Calculated properties

At the an estimate of Ce³⁺'s light (PBEsol ΔSCF and a learned potential's force constants, scaled to measurement) level, Ca2P2S6 [P21/c] shows a predicted energy of the 5d–4f luminescence of Ce³⁺ of 2.62 eV.